Within HSE, orthorhombic BaZn2O3 (barium zinc oxide) [Cmc2_1, orthorhombic] is found to have a calculated band gap of 3.53 eV.
Within G0W0 with spin-orbit coupling, β-Ga2O3 is found to have a calculated band gap of 4.85 eV. Measurements on it find a band gap of 4.8 eV (approximate).
Within HSE, chalcopyrite MgSiAs2 [I-42d] is found to have a calculated band gap of 1.82 eV. In experiments on MgSiAs2 (I-42d), the band gap is 1.83 eV.
orthorhombic Sr2Ni2GeN [Immm, orthorhombic] was studied in r2SCAN+rVV10, where its calculated band gap equals 0.00 eV.
Within HSE, tetragonal Sr2CeTi2O7 (strontium cerium titanium oxide) [I4/mmm, tetragonal] is found to have a calculated band gap of 0.00 eV.
monoclinic Sr2ZnAsN [P2_1/m, monoclinic] was studied in HSE, where its calculated band gap equals 1.50 eV.
triclinic Mg15Zn8SnSe16S8 [P1, triclinic] was studied in r2SCANh, where its calculated band gap equals 2.29 eV.
tetragonal CoPdP (cobalt palladium phosphide) [P4/nmm, tetragonal] was studied in r²SCAN, where its calculated band gap equals 0.00 eV.
Within r²SCAN, Hf7Nb [P-6m2] (no spin) is found to have a calculated band gap of 0.00 eV.
phenacite-type Ge3N4 was studied in DD-r2SCANH with spin-orbit coupling, where its calculated band gap equals 4.40 eV.
monoclinic NH4BAsO4F [Cc, monoclinic] was studied in HSE, where its calculated band gap equals 6.85 eV.
Within HSE, orthorhombic MgHf2N3 (magnesium hafnium nitride) [Pnma, orthorhombic] is found to have a calculated band gap of 0.00 eV.
cubic Mn2In2O7 (manganese indium oxide) [Fd-3m, cubic] was studied in HSE, where its calculated band gap equals 2.64 eV.
Ca3La2Ag3InF18 [P3] was studied in PBE0, where its calculated band gap equals 5.27 eV.
Within HSE, tetragonal ordered Mg0.5Hg0.25Zn0.25Se [I-42m, tetragonal] is found to have a calculated band gap of 2.14 eV.
monoclinic NdSbO4 [P2_1/c, monoclinic] was studied in HSE (remark: 4f levels left out), where its calculated band gap equals 4.12 eV.
tetragonal Ag2CuTaTe4 (silver copper tantalum telluride) [P-42m, tetragonal] was studied in HSE, where its calculated band gap equals 1.75 eV.
Within HSE, rhombohedral CrGeS3 [R-3, rhombohedral] is found to have a calculated band gap of 2.49 eV.
Within HSE06 with spin-orbit coupling, monoclinic PtTe5 (platinum telluride) [P2/m, monoclinic] is found to have a calculated band gap of 0.00 eV.
Within HSE, Cs2CdSe2 [Ibam] is found to have a calculated band gap of 2.92 eV.
triclinic Pd15ReSe32 (palladium rhenium selenide) [P-1, triclinic] was studied in HSE, where its calculated band gap equals 0.00 eV.
Within HSE, cubic K3U4O12 (potassium uranium oxide) [Im-3m, cubic] is found to have a calculated band gap of 1.53 eV.
rhombohedral YAg3Te3 (yttrium silver telluride) [R-3, rhombohedral] was studied in HSE, where its calculated band gap equals 1.77 eV.
Within HSE, rhombohedral Tm2GeI2 [R-3m, rhombohedral] (remark: 4f levels left out) is found to have a calculated band gap of 0.53 eV.